First-principles data

We ran HSE06 hybrid DFT on In₂AlNSb₂ [P3m1, #156] (P = 6 GPa) and found that its cell volume per atom is 23.6 Å^3/atom. When LaNiPdAs2 [I-4m2] (+1% biaxial strain in the (110) plane) is calculated with MACE-MPA-0 (machine-learned potential), the strain energy is 1.220 meV per atom and the average in-plane stress (tensile positive) is 1.049 GPa. We ran r2SCAN meta-GGA on MgCa₂F₆ [P-31m, #162] and found that its crystal density is 3.007 g cm⁻³, its mean nearest-neighbour distance is 2.083 angstrom, its unit cell dimension a is 5.623 angstrom, its c lattice constant is 4.406 angstrom and its average distance from the Ca site to its 6 nearest neighbors is 2.255 angstrom. We ran HSE06 hybrid DFT on MgWRu₂ [P4/mmm, #123] and found that its calculated band gap E_g is 0.00 eV. We ran HISS+SOC on Ti₃AsN₂ [P6₃/mmc, #194] (at the lattice parameters of Ti₃AuN₂) (remark: doubtful: the average over energy may be far from the value at the Fermi level itself, and can even change the other way) and found that its D(E) averaged from about 0.4 eV below to about 0.4 eV above E_F is 0.483 states/eV per atom. When AuInGa₂ [P4/mmm, #123] (at the lattice parameters of AuInSn₂) is calculated with DFT (PBEsol) (remark: doubtful), the ⟨v_F⟩ is 8.273 10⁵ m/s. When Ba₂BiNbO₆ [R-3, #148] (-2% biaxial strain parallel to (0001)) is calculated with HISS, the calculated band gap E_g is 3.56 eV. When Ba2BiNbO6 (double perovskite, R-3) is measured, the band gap is 2.8 eV (film, 300 K, UV-vis-NIR absorption). When Ag₂CdI₄ (silver cadmium iodide) [I-42m, #121] (-1.2% biaxial strain parallel to (100)) is calculated with DFT (PBEsol), the static dielectric constant κ is 6.9. When CsZn₄P₂As [P4/mmm, #123] is calculated with MVS, the directional harmonic mean hole mass ⟨1/m_h*⟩⁻¹ is 0.402 mₑ. When ZnN6 [P21/c] (-0.75% uniaxial strain along [010]) is calculated with r2SCAN+D3(BJ) (remark: without LO-TO splitting), the highest phonon wavenumber at q = 0 (without LO–TO splitting) is 2284 cm⁻¹. When Mn₃FeAl₄ [P4/mmm, #123] (+1.5% biaxial strain parallel to (110)) is calculated with DFT (PBEsol), the magnetization M is 0.76 Bohr magnetons per atom. When K₂ThSnSe₂S₂ [P2/m, #10] is calculated with r2SCAN meta-GGA, the E_form is -1.53 eV/atom. We ran DFT (PBEsol) on CsNaSeF₆ [P312, #149] (-1% biaxial strain parallel to (0001)) and found that its calculated lowest direct bandgap is 4.575 eV. When TiRh₄Zn₂Al [P4/mmm, #123] is calculated with r2SCAN meta-GGA, the bulk resistivity at room temperature is 6.5 uOhm cm. We ran HSE06 hybrid DFT on α-copper gallium oxide (-0.5% biaxial strain parallel to (10-10)) and found that its calculated lowest direct bandgap is 3.853 eV, its strain energy is 0.707 meV per atom and its average in-plane stress (tensile positive) is -2.079 GPa. Experimentally, unstrained CuGaO2 (Pna21) has a band gap of 1.47 eV (powder, diffuse reflectance absorption edge). When TiSi2-type titanium digermanide (+0.5% biaxial strain parallel to (001)) is calculated with DFT (PBEsol) (remark: without LO-TO splitting), the highest phonon wavenumber at q = 0 (without LO–TO splitting) is 317 cm⁻¹. We ran r2SCAN+rVV10 on TaCo₅ [Cmmm, #65] and found that its E_form is -0.03 eV/atom. When HgZnSTe [I2₁2₁2₁, #24] (uniaxial strain ∥ [001]: +0.75%) is calculated with r2SCAN meta-GGA, the unit cell dimension a is 5.907 angstrom, the cell parameter along the b axis is 5.972 angstrom, the c lattice constant is 12.22 angstrom, the crystal density is 6.558 g cm⁻³, the mean nearest-neighbour distance is 2.496 angstrom and the minimum first-shell coordination distance d_min of S is 2.347 angstrom. We ran HISS on BaAg₂SiS₃Se [P1, #1] (remark: doubtful) and found that its calculated lowest direct bandgap is 2.820 eV. We ran DFT (PBEsol) on LaTe2 [C2/m] (+1.5% uniaxial strain along [100]) (remark: without LO-TO splitting) and found that its highest phonon wavenumber at q = 0 (without LO–TO splitting) is 151 cm⁻¹. When Be₂Zn₃CdSeS₃Te₂ [P1, #1] is calculated with r2SCAN+SOC, the E_form is -0.76 eV/atom. When In5Ga2N7 [I-4m2] is calculated with HSE06 hybrid DFT, the calculated lowest direct bandgap is 0.953 eV and the directional harmonic mean hole mass ⟨1/m_h*⟩⁻¹ is 0.226 mₑ. We ran DFT (PBEsol) on Mg₅SSe₄ [R3m, #160] (remark: without LO-TO splitting) and found that its highest phonon wavenumber at q = 0 (without LO–TO splitting) is 368 cm⁻¹. When CdS (cadmium sulphide) [R3m, #160] is calculated with AM05, the cell volume per atom is 25.1 Å^3/atom. Experimentally, CdS (F-43m) has a volume of 24.81 Å³/atom (diffraction).